Simulation summary

compound, symmetry, system, theory, remark, result, measured
zircon-type LuVO4, "I4_1/amd, #141", +2.4% (001) biaxial strain, r2SCAN meta-GGA, -, lowest optical phonon frequency at Γ (imaginary shown as negative) 102.4 cm^-1, -
orthorhombic SnSi2O6, "Ima2, #46", -, rigid-ion Morse (force field), -, lowest optical phonon frequency at Γ (imaginary shown as negative) 29.40 cm^-1, -
PH2F3, Cmcm, at 1 GPa, r2SCAN+D3(BJ), doubtful: it relaxed to a cell whose proportions differ from the given one's by over 8%, lowest optical phonon frequency at Γ (imaginary shown as negative) -33.48 cm^-1, -
α-TeO2, "P4_12_12, #92", -, r2SCAN meta-GGA, -, lowest optical phonon frequency at Γ (imaginary shown as negative) 56.13 cm^-1; average high-frequency dielectric constant 5.007; long-wavelength index of refraction (isotropic average) 2.238; signed birefringence (nε − nω) 0.142, "electronic permittivity = 5.38 (alpha, tetragonal paratellurite, single crystal, along c, 300 K, FT-IR reflectance), refractive index = 2.27 (at 633 nm), size of the birefringence = 0.16 (paratellurite, single crystal, at 589 nm)"
NbAuAl2, P4/mmm, -, optB88-vdW, -, lowest optical phonon frequency at Γ (imaginary shown as negative) 66.99 cm^-1, -
Ba2Te2SeS, P1, "+2.4% biaxial strain in the (001) plane, other dimensions held", HSE06 hybrid DFT, -, lowest optical phonon frequency at Γ (imaginary shown as negative) 27.98 cm^-1, -
rhombohedral Sb4Se3, "R-3m, #166", P = 1 GPa, PET-OMat-S+D3(BJ) (machine-learned potential), -, lowest optical phonon frequency at Γ (imaginary shown as negative) 39.21 cm^-1, -
monoclinic Cu2HgSiSSe3, "Cm, #8", -, WC, -, lowest optical phonon frequency at Γ (imaginary shown as negative) 10.97 cm^-1, -
MgBi2HfO6, R3, +1.5% shear strain between [11-20] and [0001], HSE06 hybrid DFT, -, lowest optical phonon frequency at Γ (imaginary shown as negative) 70.45 cm^-1, -
YZr3, P4/mmm, -, PET-OMat-S (machine-learned potential), -, lowest optical phonon frequency at Γ (imaginary shown as negative) 73.61 cm^-1, -
Rb4Ta3NbO12, Im-3m, on the lattice of K4Ta3NbO12, r2SCAN meta-GGA, -, lowest optical phonon frequency at Γ (imaginary shown as negative) -104.3 cm^-1; average high-frequency dielectric constant 5.304; long-wavelength index of refraction (isotropic average) 2.303; signed birefringence (nε − nω) 0.000, -
orthorhombic SrMgZn2F8, "Cmmm, #65", -, PET-MAD-S 1.6 (machine-learned potential), -, lowest optical phonon frequency at Γ (imaginary shown as negative) -44.82 cm^-1, -